First-principles data

GeHf2 [I4/mcm] (+2.4% equibiaxial strain in (001)) was studied in PBEsol, where its out-of-plane strain normal to (001) equals -1.225 %.

Within r²SCAN, CuAu-ordered GaInSb2 [P-4m2] is found to have an atomic volume of 32 Å³/atom.

TaWC [P3m1] was studied in PET-OMAD-S (machine-learned potential), where its elastic stiffness c44 equals 103.2 GPa, its Hill-averaged Poisson ratio equals 0.308, its v_L (polycrystal) equals 5.208 km/s, its transverse sound velocity v_t of the polycrystalline aggregate equals 2.744 km/s and its Debye characteristic temperature from elastic data equals 389.4 K.

Within PBEsol, Al3AsPSb [Imm2] is found to have a hole effective mass m_h* harmonically averaged over directions of 0.239 m0, a Hill-averaged shear modulus G_H of 36.41 GPa, a VRH Young's modulus of 92.90 GPa, a Hill-averaged Poisson ratio of 0.276 and a Vickers hardness predicted by an empirical model of 5.498 GPa.

Within PBEsol, beta-LiPb is found to have a D_calc of 8.210 g/cm³, an average nearest-neighbor distance ⟨d_NN⟩ of 3.041 Å, a lattice parameter a of 3.512 Å and a Pb-site bond length averaged over the 8 nearest neighbours of 3.041 Å. As measured, it has a = 3.529 Å (CsCl (B2) type, powder, X-ray diffraction).

delafossite CuRhO2 [R-3m] was studied in PBEsol, where its hole effective mass m_h* harmonically averaged over directions equals 2.036 m0.

α-molybdenum diboride was studied in PET-MAD-S 1.6 (machine-learned potential) (remark: without LO-TO splitting), where its ω_max(Γ) equals 843 cm^-1.

WC-type molybdenum phosphide (at a pressure of 2 GPa) was studied in PBEsol, where its basal-plane ρ_e-ph at room temperature equals 11.16 μΩ cm, its phonon-limited resistivity along the c axis at room temperature equals 8.065 μΩ cm, its λ_ep equals 0.264 and its electron mean free path (EMFP) at room temperature equals 11.52 nm.

BaMg2P2 [P-3m1] was studied in PBE+D3(BJ), where its atomic volume equals 24 Å³/atom.

Within PBEsol, BiFeV [F-43m] (remark: without LO-TO splitting) is found to have an ω_max(Γ) of 255 cm^-1.

Nowotny–Juza AsLiMg was studied in PBEsol, where its lattice parameter a equals 6.153 Å, its D_calc equals 3.027 g/cm³ and its average nearest-neighbor distance ⟨d_NN⟩ equals 2.664 Å. Experiment gives AsLiMg (F-43m) a = 6.19 Å (experimental value quoted from Pearson's Handbook).

Within r²SCAN, NiSi2 [Fm-3m] is found to have a computed E_gap of 0.0 eV.